- LiTl2TiCl6 (R-3): MS-B86bl degree of spin polarisation around E_F 100 %, largest on-site spin moment 0.917 Bohr magnetons
- Hf3GeCN (P-3m1): r²SCAN E_form -1.21 eV per atom
- aluminium diboride (P6/mmm), Au(Al) center, 4.17% Au: HSE06 density of states within about 0.4 eV of the Fermi energy 0.117 states/eV per atom
- La3Cu4Al3In (R3m): GGA-PBEsol density 6.381 g cm⁻³, average nearest-neighbor distance 2.599 Å, a-axis lattice constant 10.75 Å, cell parameter along the c axis 6.766 Å, Al–neighbour distance averaged over the 4 closest atoms 2.509 Å, In–neighbour distance averaged over the 4 closest atoms 2.667 Å
- Sc8Bi3SbS4 (Fmm2): HSE06 density of states within about 0.4 eV of the Fermi energy 0.392 states/eV per atom, mixing enthalpy with respect to Pmmn Sc2SbS and Pmmn Sc2BiS 1.275 meV atom⁻¹
- TiTa2Mo6 (P-31m), Cr(Mo) center, 1 in 18: LDA density of states within about 0.4 eV of the Fermi energy 0.704 states/eV per atom
- CoIn4 (Pm-3m): HSE06 calculated band gap 0.00 eV
- barium silicide (C2/m): MS1 (remark: doubtful: it includes the strain energy of another functional's geometry) E_form -0.21 eV per atom; vs lab value: BaSi2 (Pnma): formation enthalpy -140 kJ/mol (powder, Knudsen effusion vapour pressures)
- V3Ag2SbS6 (P31m), Cl(S) center (3-fold site), 1 in 18: GGA-PBEsol density of states within about 0.4 eV of the Fermi energy 0.482 states/eV per atom
- ScRh4Ga3 (R-3m), (10-10) slab, 5.0 Å film: HSEsol density of states within about 0.2 eV of the Fermi energy 0.388 states/eV per atom
- YNp3H8 (Pm-3m): MACE-MPA-0 (machine-learned potential) polycrystalline transverse sound velocity 1.792 km s⁻¹, θ_D from elastic constants 259.9 K
- Sn3Si3CGe5 (Cm), neutral Sn vacancy (next to 1 C), 36-atom cell, from the pure elements: PET-OMat-S (machine-learned potential) formation energy E_f 2.02 eV